## LaCuOS in P4/nmm
LDA results
volume: 16 Å³ per atom
lab value: volume 17.00 Å³/atom (diffraction)

## tetragonal CuIr2Zr in P4/mmm
r²SCAN results
volume: 15 Å³ per atom